DFT results

Formula, Space group, Method, Remark, Result, experiment
La2YB10O19, C2, PBEsol, -, ε_∞ 3.43; ionic permittivity 5.90; refraction index 1.85; double refraction 0.067; sub-gap reflectivity R 0.089; α_e 34.6 Å³ per formula unit, -
Pb5Zr3Ti2O15 (PZT 60/40), "Cm, No. 8", r2SCAN, -, ε_∞ 5.87; ionic permittivity 90.7; refraction index 2.42; double refraction 0.106; sub-gap reflectivity R 0.173; α_e 51.2 Å³ per formula unit, "PbZr0.6Ti0.4O3 (alloy, R3m): refractive index = 2.45 (film, at 800 nm, ellipsometry)"
BiNiO3 (bismuth nickel oxide), "P-1, No. 2", r2SCAN+U and PBEsol+U, -, ε_∞ 8.72; ionic permittivity 17.2; refraction index 2.95; double refraction 0.241; sub-gap reflectivity R 0.244; α_e 10.2 Å³ per formula unit, -
SrSeO3, Pnma, r2SCAN, -, ε_∞ 3.24; ionic permittivity 7.81; refraction index 1.80; double refraction 0.066; sub-gap reflectivity R 0.082; α_e 7.82 Å³ per formula unit, -
Sr2GaTaO6 (strontium gallium tantalate), "Fm-3m, No. 225", r2SCAN, has imaginary modes, ε_∞ 4.16; refraction index 2.04; double refraction 0.000; sub-gap reflectivity R 0.117; α_e 15.0 Å³ per formula unit; highest LO frequency of the IR-active modes 767 1/cm, -
Ho2Be2SiO7, "P-421m, No. 113", r2SCAN, -, ε_∞ 3.39; ionic permittivity 7.32; refraction index 1.84; double refraction 0.039; sub-gap reflectivity R 0.088; α_e 13.2 Å³ per formula unit, -
Cs2LiGaF6, P-3m1, r2SCAN, -, ε_∞ 2.18; ionic permittivity 5.44; refraction index 1.48; double refraction 0.006; sub-gap reflectivity R 0.037; α_e 11.4 Å³ per formula unit, -
ZrPtSn, "F-43m, No. 216", r2SCAN, -, ε_∞ 15.6; ionic permittivity 4.11; refraction index 3.95; double refraction 0.000; sub-gap reflectivity R 0.355; α_e 12.8 Å³ per formula unit, -
Be2Si2As3P, "C2, No. 5", r2SCAN, -, ε_∞ 9.41; ionic permittivity 1.03; refraction index 3.07; double refraction 0.038; sub-gap reflectivity R 0.258; α_e 25.8 Å³ per formula unit, -
InMo4S8, "F-43m, No. 216", r2SCAN and PBEsol+U, -, ε_∞ 10.6; ionic permittivity 0.96; refraction index 3.26; double refraction 0.000; sub-gap reflectivity R 0.282; α_e 44.7 Å³ per formula unit, -
Ca4HfN4, "P-1, No. 2", HSE06, -, ε_∞ 5.04; refraction index 2.24; double refraction 0.040; sub-gap reflectivity R 0.147; α_e 20.7 Å³ per formula unit, -
Sr2PtZrO6, Fm-3m, HSE06, -, ε_∞ 4.72; refraction index 2.17; double refraction 0.000; sub-gap reflectivity R 0.136; α_e 17.4 Å³ per formula unit, -
Y3AsS6, Cmc21, HSE06, -, ε_∞ 6.18; refraction index 2.49; double refraction 0.104; sub-gap reflectivity R 0.182; α_e 36.1 Å³ per formula unit, -
GdAlO3 (gadolinium orthoaluminate), "R-3c, No. 167", r2SCAN and HSE06, -, ε_∞ 4.00; ionic permittivity 25.3; refraction index 2.00; double refraction 0.036; sub-gap reflectivity R 0.111; α_e 6.14 Å³ per formula unit, -
alpha-cobalt sulphate, -, r2SCAN+U and HSE06, -, ε_∞ 2.91; ionic permittivity 4.39; refraction index 1.71; double refraction 0.027; sub-gap reflectivity R 0.068; α_e 6.23 Å³ per formula unit, -
SrCaAs2, "P-62m, No. 189", r2SCAN and r2SCAN+rVV10, -, ε_∞ 7.72; ionic permittivity 4.06; refraction index 2.78; double refraction 0.792; sub-gap reflectivity R 0.221; α_e 18.7 Å³ per formula unit, -